Calculated properties

We ran SCAN on Cs2AgBiCl6 double perovskite [Fm-3m] and found that its isotropic shear modulus is 11.5 GPa, its Young's modulus of a randomly oriented polycrystal is 30.6 GPa, its ν_iso is 0.328, its elastic tensor component C11 is 50.2 GPa, its elastic tensor component C12 is 19.5 GPa and its elastic tensor component C13 is 19.5 GPa. Experimentally, it has a C11 of 42.8 GPa (single crystal, 293 K, Brillouin light scattering) and a C12 of 21.2 GPa (single crystal, 293 K, Brillouin light scattering).

We ran vdW-DF3-opt2 on layered LiCoO2 [R-3m] and found that its atomic volume is 8 Å³/atom. Experimentally, it has a volume of 8.04 Å³/atom (298 K, diffraction).